First-principles data

alpha-CsCl, pressure: 0.5 GPa | MACE-MPA-0 (machine-learned potential) | mean atomic volume 36.0 Å^3/atom; vs expt.: CsCl (Pm-3m) at ambient pressure: volume 34.84 Å³/atom (diffraction)
Ti2V2AlN3 (space group P63mc), at 4 GPa | GFN1-xTB (tight binding) | mean atomic volume 9.2 Å^3/atom
SrZn2Sb2 (space group P-4m2) | DFT (LDA) | mean atomic volume 25.3 Å^3/atom; vs expt.: SrZn2Sb2 (P-3m1): volume 27.06 Å³/atom (diffraction)
ordered Hf0.5Ti0.5B (space group Pmc21), [100] axis strained uniaxially by +2% | PET-MAD-S 1.6 (machine-learned potential) | mean atomic volume 12.0 Å^3/atom
BaHfO2 (space group R3m) | MACE-MPA-0 (machine-learned potential) | mean atomic volume 20.0 Å^3/atom
Au4InBi (space group P-6m2), pressure: 8 GPa | PET-OMat-S (machine-learned potential) | mean atomic volume 19.8 Å^3/atom
RuNiSi4 (space group C2/m) | MS2 | mean atomic volume 13.8 Å^3/atom
HfO2 (space group Pa-3) | RPBE | mean atomic volume 12.0 Å^3/atom; vs expt.: HfO2 (P21/c): volume 11.53 Å³/atom (diffraction)
NbNi3 (space group Pmmn) | DFT (LDA) | mean atomic volume 11.6 Å^3/atom; vs expt.: volume 12.44 Å³/atom (diffraction)
MgSiO3 (space group Cm), pressure: 2.5 GPa | DFT-r2SCAN | mean atomic volume 9.6 Å^3/atom; vs expt.: MgSiO3 (Pbca) at ambient pressure: volume 10.42 Å³/atom (diffraction)
zinc-blende BN | DFT-PBEsol | mean atomic volume 5.9 Å^3/atom; vs expt.: volume 5.91 Å³/atom (diffraction)
LiAlBr4 (space group Cmmm) | SevenNet-0+D3(BJ) (machine-learned potential) | mean atomic volume 24.8 Å^3/atom